formula	symmetry	method	result	measured
CaPtO₃	Cmcm, orthorhombic	vdW-DF3-opt2	mean atomic volume 11.4 Å³ per atom	volume 11.40 Å³/atom (diffraction)
orthorhombic calcium chloride (110)	Pnnm, orthorhombic	r²SCAN	specific surface energy 0.28 J/m2	-
TlCu₂Br₃	Cmcm, orthorhombic	r²SCAN+rVV10	total magnetic moment per atom 0.00 Bohr magnetons per atom	-
MgCd(BF₄)F₃	P3̄, trigonal	r²SCAN+rVV10	shear modulus 18 GPa; modulus of elasticity 46.7 GPa	-